Computed values

WMo<sub>3</sub>S<sub>5</sub>Se<sub>3</sub> (P3m1, no. 156), -1.6% biaxial strain in the (0001) plane by PBE+D3(BJ) -> lattice strain perpendicular to the (0001) planes 0.576 %
In2GaAlS6 (#187), at 2 GPa by PBE -> V/N 21.0 Å3/atom
cristobalite-type boron orthophosphate (I-4, no. 82) by PBEsol (remark: without LO-TO splitting) -> highest-frequency Γ mode without LO–TO splitting 1098 cm^-1
NbLi<sub>4</sub>O<sub>4</sub> (I4/m, no. 87), -3% uniaxial strain along [100] by PET-MAD-S 1.6 (machine-learned potential) -> strain energy per atom 2.064 meV atom⁻¹, applied uniaxial stress (σ > 0 for tension) -1.982 GPa
GaRbO<sub>2</sub> (Fd-3m, no. 227) by r²SCAN -> CBM effective mass 0.33 m_0
hexagonal-diamond Ge (P63/mmc) by PET-MAD-S 1.6 (machine-learned potential) -> V/N 23.0 Å3/atom; vs observed: Ge (Fd-3m): volume 22.64 Å³/atom (298 K, diffraction)
PbSiO3 (Pm-3m), +6.75% shear strain between [001] and [110] by LDA -> calculated energy band gap 1.67 eV
HgCdTe<sub>2</sub> (Cm, no. 8), Cm order with 39% unlike pairs by r²SCAN -> V/N 35.4 Å3/atom
TiNbGa2 (Pmmm), -1.5% biaxial strain in the (001) plane by LDA -> maximum first-shell Ga–neighbour separation r<sub>max</sub> 2.878 angstrom, lattice strain perpendicular to the (001) planes 1.177 %
anhydrous calcium sulfate (F-43m, no. 216), +2% uniaxial strain along [111] by RPBE -> CBM effective mass 0.71 m_0
bismuth antimonate (P-4m2, no. 115), at 8 GPa by PBE+D3 (remark: doubtful) -> density of electronic states g(E) within roughly 0.2 eV on either side of the Fermi level 0.188 states/eV per atom
Ta<sub>2</sub>AsP (Imm2, no. 44) by MACE-MPA-0 (machine-learned potential) -> shear modulus (VRH average) 122.0 GPa, isotropic Young's modulus in the Voigt–Reuss–Hill (VRH) scheme 304.5 GPa
In<sub>8</sub>P<sub>3</sub>As<sub>5</sub> (Pm, no. 6), Pm order with 33% unlike pairs by HSE06 -> calculated direct band gap 0.701 eV
ZnHf<sub>4</sub>Si (I422, no. 97), +1% uniaxial strain along [110] by PET-OMAD-S (machine-learned potential) -> V/N 18.6 Å3/atom
SiGe (P-3m1, no. 164), +1.2% biaxial strain in the (0001) plane by GFN1-xTB (tight binding) -> lowest zone-center optical phonon frequency (negative if imaginary) 48.34 cm^-1
cadmium dichloride, sheet, +0.8% biaxial strain in its plane by PBE -> calculated direct band gap 3.896 eV